When MgS (Fm-3m) is measured, the volume is 17.61 Å³/atom (diffraction). According to DFT-r2SCAN, MgS in P42/mnm, tetragonal has a volume of 23.6 Å³/atom.